Nb2SnB [P63/mmc] by r2SCAN → mean atomic volume 16.4 A^3/atom
RbAsSe2 [Cc] by r²SCAN+rVV10 → mean atomic volume 33.4 A^3/atom [experimental value: RbAsSe2 (C2/c): volume 32.94 Å³/atom (diffraction)]
NaMoO2(PO4) [P21/c] by r2SCAN → mean atomic volume 12.8 A^3/atom [experimental value: volume 12.76 Å³/atom (diffraction)]
La3RhIr2Sn3 [P-62m] by r2SCAN → mean atomic volume 23.0 A^3/atom
KBa2Bi3O9 [P-3m1] by HSE06 → mean atomic volume 15.8 A^3/atom
claudetite (As2O3) [P21/c] by r²SCAN+D4 → mean atomic volume 15.5 A^3/atom [experimental value: volume 16.56 Å³/atom (diffraction)]
FeSc2Te2 [I-42d] by r2SCAN → mean atomic volume 21.9 A^3/atom
orthorhombic CaZrO3 by r2SCAN → mean atomic volume 12.9 A^3/atom [experimental value: volume 12.87 Å³/atom (diffraction)]
KH4ClF4 [I-42m] by r²SCAN+rVV10 → mean atomic volume 16.2 A^3/atom
BeP2O6 [Cc] by r²SCAN+rVV10 → mean atomic volume 14.7 A^3/atom [experimental value: BeP2O6 (P21/c): volume 11.51 Å³/atom (diffraction)]
Pd2InSb [Fm-3m] by r2SCAN → mean atomic volume 18.5 A^3/atom
HgP2Br2 [P21] by r²SCAN+rVV10 → mean atomic volume 27.7 A^3/atom
TiZnAl2 [I-4m2] by r2SCAN → mean atomic volume 15.4 A^3/atom
Na6Te5 [R-3m] by r2SCAN → mean atomic volume 32.9 A^3/atom
InSnO2 [I4/mmm] by r2SCAN → mean atomic volume 18.1 A^3/atom
LiCu3S8 [R-3] by PBEsol → mean atomic volume 15.8 A^3/atom